Calculated properties

Within DFT (PBEsol), Ag2HfWO6 (space group R-3) (remark: doubtful: two programs disagree under PBEsol) is found to have a static dielectric constant κ of 114. Within optB86b-vdW, ScPdAuSn (space group F-43m) (in the unit cell of ScPdCuSn) is found to have a DOS within ~0.2 eV of EF of 0.391 states/eV per atom and a mean carrier speed at the Fermi energy of 6.390 10⁵ m/s. Within r2SCAN meta-GGA, RbBaHgAs (space group F-43m) is found to have a heat of formation of -0.7 eV/atom. thortveitite-type In2Ge2O7 (+2.4% shear deformation between [100] and [010]) was studied in DD-RSH-CAM, where its theoretical Eg^dir equals 5.649 eV. In the lab, unstrained In2Ge2O7 (C2/m) shows a band gap of 4.43 eV. InAlBSb3 (space group Pmn21) was studied in r2SCAN meta-GGA, where its B0 equals 59 GPa. CuAgGa2S2Se2 (space group P1) was studied in DFT-LDA, where its electron band mass equals 0.07 mₑ. Within r2SCAN meta-GGA, Mg4Au4GaSn3 (space group P-43m) is found to have a DOS within ~0.4 eV of EF of 0.326 states/eV per atom. Cu3Sn (space group P63/mmc) (+2.25% shear deformation between [1-100] and [11-20]) was studied in r²SCAN+rVV10, where its DOS within ~0.2 eV of EF equals 0.273 states/eV per atom, its E_strain equals 0.369 meV per atom and its stress in shear equals 0.492 GPa. AgCuGa2 (space group I-4m2) was studied in PET-OMat-S (machine-learned potential) (remark: without LO-TO splitting), where its highest phonon wavenumber at q = 0 (without LO–TO splitting) equals 170 cm^-1. Ba2BiInS5 (space group Cmc21) was studied in r²SCAN+rVV10, where its heat of formation equals -1.6 eV/atom. Within SevenNet-l3i5 (machine-learned potential), BiInO2S (space group P4mm) is found to have a mean atomic volume of 19 Å^3/atom. Within BEEF-vdW, NiPt5Fe2 (space group I4/mmm) is found to have a mean atomic volume of 15 Å^3/atom. In7P5As2 (space group R3m) was studied in DFT (PBEsol), where its heat of formation equals -0.2 eV/atom. Zr4FePd (space group P4/mmm) was studied in WC, where its net spin moment equals 0.1 μ_B/atom. beta-TeO3 (pressure: 8 GPa) was studied in r2SCAN meta-GGA (remark: doubtful: two programs disagree under PBEsol), where its theoretical bandgap energy equals 2.3 eV. When TeO3 (VF3-type rhombohedral (phase I, beta-TeO3), R-3c) at ambient pressure is measured, the band gap is 3.25 eV (powder). Within HSE06+D3(BJ), Sc4Se3SCl4 (space group Fmm2) is found to have a theoretical Eg^dir of 2.425 eV. ZrAu (space group P4/mmm) (in the unit cell of TiAu) was studied in DFT (PBEsol), where its phonon-limited in-plane resistivity ρab at 300 K equals 8.085 μΩ-cm, its ρph(300 K) along c equals 9.255 μΩ-cm, its electron-phonon coupling strength λ equals 0.468 and its mean free path le of conduction electrons at 300 K equals 7.921 nm. W2CuPt (space group P4/mmm) was studied in DFT (PBEsol), where its wavenumber of the lowest-lying optical phonon at the Brillouin zone centre (negative if imaginary) equals 106.3 cm^-1, its phonon-limited in-plane resistivity ρab at 300 K equals 19.14 μΩ-cm, its ρph(300 K) along c equals 22.96 μΩ-cm, its electron-phonon coupling strength λ equals 0.694 and its mean free path le of conduction electrons at 300 K equals 4.447 nm. CaScAg2Pb2 (space group P-3m1) (in the unit cell of CaScCu2Pb2) was studied in DFT (PBEsol) (remark: without LO-TO splitting), where its highest phonon wavenumber at q = 0 (without LO–TO splitting) equals 223 cm^-1. Within HSEsol, CdSe (space group P3121) is found to have a theoretical bandgap energy of 0.8 eV. Measurements on CdSe (P63mc) find a band gap of 1.74 eV (300 K). Rb2Pb2S3 (space group C2/m) was studied in DFT (PBEsol), where its theoretical bandgap energy equals 1.2 eV. ordered In0.25Al0.5Ga0.25As0.25P0.75 (space group Pm) was studied in r2SCAN meta-GGA, where its ⟨dNN⟩ (P site, 4-fold coordination) equals 2.428 Å. Cd5HgSe6 (space group P31m) was studied in r2SCAN meta-GGA, where its theoretical Eg^dir equals 0.784 eV. TiTaC2 (space group R3m) was studied in r2SCAN meta-GGA, where its DOS within ~0.2 eV of EF equals 0.437 states/eV per atom and its mean carrier speed at the Fermi energy equals 3.597 10⁵ m/s.